Calculated properties

When Li2MgCdSb2 (P-4m2, tetragonal) is calculated with LDA, the mean atomic volume is 23.4 Å³ per atom.
We ran PBEsol on MnGaGe (P4/nmm, tetragonal) (ε_biax = +1% in the (001) plane) and found that its mean atomic volume is 14.8 Å³ per atom.
When FePtSe (P-3m1, trigonal) is calculated with rev-vdW-DF2, the mean atomic volume is 17.4 Å³ per atom.
When Pt5S (C2/m, monoclinic) is calculated with HSE06, the mean atomic volume is 15.4 Å³ per atom.
When Mg2ZrTaN4 (Cmmm) is calculated with PET-OMat-S (machine-learned potential), the mean atomic volume is 10.8 Å³ per atom.
We ran PBEsol on moganite (SiO2) (C2/c) (-1.6% biaxial strain in the (010) plane) and found that its mean atomic volume is 12.6 Å³ per atom. In the lab, unstrained SiO2 (C2/c) shows a volume of 12.67 Å³/atom (298 K, diffraction).
When NbMo2Pt2Al4 (C222, orthorhombic) (at 4 GPa) is calculated with HSE06, the mean atomic volume is 15.1 Å³ per atom.
When AgNaMnTe2 (F222) is calculated with SevenNet-l3i5 (machine-learned potential), the mean atomic volume is 28.4 Å³ per atom.
When TiCrN (P4/nmm, tetragonal) is calculated with rMS-RPBEl, the mean atomic volume is 10.4 Å³ per atom.
When NbAs2 (C2/m) is calculated with SOGGA, the mean atomic volume is 17.5 Å³ per atom. Experiment gives it a volume of 18.01 Å³/atom (295 K, diffraction).
When ordered Mg0.5Cd0.5Se (P4/mmm, tetragonal) is calculated with LDA, the mean atomic volume is 20.7 Å³ per atom.
We ran r2SCAN on Fe2Ni9As (P4/mmm, tetragonal) and found that its mean atomic volume is 11.0 Å³ per atom.
When Ti5Fe (Cmmm, orthorhombic) is calculated with HSE06, the mean atomic volume is 15.6 Å³ per atom.
When C2HgN2Se2 (Cmce, orthorhombic) is calculated with r2SCAN+D3(BJ), the mean atomic volume is 21.7 Å³ per atom.
We ran PBEsol on Nb2Ru3Mo4 (P-3m1, trigonal) and found that its mean atomic volume is 15.2 Å³ per atom.
When LiHfRhGe (F-43m, cubic) is calculated with HSE06, the mean atomic volume is 14.7 Å³ per atom.
We ran r2SCAN on Cr7Ir (P4/mmm) (remark: doubtful) and found that its mean atomic volume is 13.3 Å³ per atom.
We ran r2SCAN on YAlC (Cmcm, orthorhombic) and found that its mean atomic volume is 16.4 Å³ per atom.
When cubic BaZrO3 (Pm-3m) (started as Pm-3m) is calculated with rigid-ion Morse (force field), the mean atomic volume is 14.8 Å³ per atom. In experiments on it, the volume is 14.73 Å³/atom (diffraction).
We ran PBEsol+D3(BJ) on C32H34N2O2S2 (P-1, triclinic) (at 4.5 GPa) and found that its mean atomic volume is 7.1 Å³ per atom. Experiment gives C32H34N2O2S2 (P-1) at ambient pressure a volume of 9.44 Å³/atom (173 K, diffraction).
When Bi2Ge3O9 (P63/m) is calculated with r2SCAN, the mean atomic volume is 15.0 Å³ per atom. In experiments on it, the volume is 14.86 Å³/atom (diffraction).
When L12 TiPd3 (Pm-3m, cubic) (ε_biax = +1.2% in the (111) plane) is calculated with SevenNet-l3i5 (machine-learned potential), the mean atomic volume is 15.4 Å³ per atom. As measured, unstrained TiPd3 (Pm-3m) has a volume of 13.94 Å³/atom (diffraction).
We ran rev-vdW-DF2 on super-tetragonal bismuth ferrite and found that its mean atomic volume is 13.1 Å³ per atom. Measurements on BiFeO3 (R3c) find a volume of 12.47 Å³/atom (295 K, diffraction).
When Nb7Pt (I4/mmm, tetragonal) is calculated with vdW-DF3-opt1, the mean atomic volume is 17.2 Å³ per atom.